First-principles data

Compound & Space group & System & expt. & Functional & Remark & Result \\
\hline
In2Sc6O & Fm-3m & (111) surface, 15.4 Å film & - & DFT-HSE06 & doubtful: it includes the strain energy of another functional's geometry & γ_surf 1.22 J m⁻² \\
CuBaAs & P2_13 & neutral Cu vacancy, 24-atom cell & - & DFT-HSE06 & - & calculated widest band gap in the vicinity of the Fermi level 1.356 eV; calculated energy separation between the highest filled and lowest empty states 0.000 eV \\
Sn6GaInPt4Sr4 & P1 & - & - & DFT-PBEsol & - & ΔHf -0.76 eV per atom \\
AlInY2N4 & Pm & neutral N vacancy (site 4 of 4), 32-atom cell, from the pure elements & - & MACE-MPA-0 (machine-learned potential) & - & E_form 2.29 eV \\
La4PSe2S & I4/mmm & - & - & DFT-HSE06 & - & calculated Eg 0.00 eV \\
Nb2Si & I4/mcm & - & - & DFT-PBEsol & - & atomic volume 16.0 Å3/atom \\
chalcopyrite CuBSe2 & I-42d & Pd substitutional on Cu, 6.25% Pd & - & r2SCAN+D3(BJ) & - & calculated widest band gap in the vicinity of the Fermi level 1.293 eV; calculated energy separation between the highest filled and lowest empty states 0.243 eV \\
1T-PtS2 & - & Zn substitutional on Pt, 1 in 9 & - & DFT-HSE06 & - & calculated energy separation between the highest filled and lowest empty states 0.000 eV \\
V2Se3 & P-1 & (100) surface, 12.3 Å film & - & DFT-r2SCAN & not the ground state & mean nearest-neighbour distance 2.437 Å; z_max − z_min of the slab's atomic positions 12.59 Å; minimum nearest-neighbour distance 2.310 Å \\
monoclinic wolframite NbScO4 & - & - & optical gap = 4.8 eV (from a fit with excitons, not a Tauc plot, at room temperature, by diffuse reflectance, on a powder) & r2SCAN+rVV10 & - & calculated widest band gap in the vicinity of the Fermi level 3.999 eV; calculated energy separation between the highest filled and lowest empty states 3.999 eV \\
Sn2Au3Ge2 & C2/m & (001) surface, 12.5 Å film & - & DFT-PBEsol & - & γ_surf 0.84 J m⁻² \\
MoCS & Cmc2_1 & - & - & DFT (LDA) & - & average DOS within approximately ±0.2 eV of the Fermi level 0.203 states/eV per atom \\
Ca2SrBaSb2O & Imm2 & - & - & DFT-PBEsol & - & reciprocal of the direction-averaged inverse hole effective mass 0.207 m₀; Hill shear modulus 24.68 GPa; isotropic Young's modulus in the Voigt–Reuss–Hill (VRH) scheme 61.33 GPa; maximum phonon frequency at Γ (simulation cell) 324.2 cm⁻¹; BaSr3Sb2O–BaCa3Sb2O mixing energy (I4mm endmembers as reference) 32.26 meV per atom; VRH Poisson's ratio 0.242 \\
IrV5 & Cmmm & (010) surface, 6.2 Å film & - & DFT-r2SCAN & - & mean nearest-neighbour distance 2.532 Å; z_max − z_min of the slab's atomic positions 4.198 Å; minimum nearest-neighbour distance 2.498 Å \\
Sn2Al3CoZr3 & P-62m & (10-10) surface, 12.1 Å film & - & HSEsol & - & workfunction 3.83 eV \\
Al2YLa & Fm-3m & Ni substitutional on Al, 1 in 16 & - & DFT (LDA) & - & average DOS within approximately ±0.4 eV of the Fermi level 0.590 states/eV per atom \\
In6Co & P4/mmm & neutral In vacancy (site 3 of 3), 28-atom cell & - & DFT-PBEsol & - & average DOS within approximately ±0.4 eV of the Fermi level 0.581 states/eV per atom \\
GaIn4As4Sb & Imm2 & (100) surface, 8.6 Å film & - & DFT-r2SCAN & - & EA 4.00 eV \\
Sr2Bi2O5 & Pnma & Si substituting for Bi (site 2 of 2), 1 in 8 & - & DFT-r2SCAN & - & net μ_spin per cell 1 μB; largest local magnetic moment (spin contribution) 0.084 μB \\
NiIrCr & P2_1/m & (010) surface, 10.4 Å film & - & DFT-HSE06 & - & workfunction 5.11 eV \\
Hf4LuYC3N3 & P2/m & - & - & DFT-r2SCAN & - & ΔHf -1.56 eV per atom \\
CaP4 & P2_1/c & (010) surface, 5.2 Å film & - & BLYP & - & EA 4.24 eV \\
LaPd2GaGe & P4/nmm & neutral Pd vacancy (5-fold site), 30-atom cell, from the pure elements & - & optB88-vdW & doubtful: it includes the strain energy of another functional's geometry & E_form 1.58 eV \\
Mo2WTa3 & P4/mmm & - & - & DFT-r2SCAN & - & length of lattice vector a 3.220 Å; unit-cell edge length c 9.654 Å; crystallographic density Dx 15.24 g/cm3; mean nearest-neighbour distance 2.786 Å; minimum nearest-neighbour distance 2.783 Å \\
In3AsSb2 & Cmc21 & - & - & WC & - & average DOS within approximately ±0.4 eV of the Fermi level 0.369 states/eV per atom \\
GdSi & - & slab cut parallel to the (010) plane, about 8 Å thick & - & DFT-PBEsol & - & workfunction 3.26 eV \\
In2Rb2PoTe & P-1 & - & - & PET-MAD-S 1.6 (machine-learned potential) & - & transverse acoustic velocity vT in polycrystalline form 1.540 km s⁻¹; Debye temperature ΘD from the average sound velocity 148.3 K \\
Na2TiTeO6 & R-3 & (11-20) surface, 5.4 Å film & - & DFT-r2SCAN & - & γ_surf 0.93 J m⁻² \\
Ga4TeSeS2 & Pm & two-dimensional structure, 2 layers & - & DFT (LDA) & doubtful & VBM depth below vacuum 5.35 eV \\
InVTi & I4mm & - & - & DFT-PBEsol & - & net magnetic moment μ 0.26 μ_B/atom \\
half-Heusler TiIrAs & F-43m & (110) surface, 10.4 Å film & - & HISS+SOC & - & VBM depth below vacuum 4.50 eV \\
InNi2Sc & Fm-3m & - & - & HISS & - & average DOS within approximately ±0.4 eV of the Fermi level 0.423 states/eV per atom \\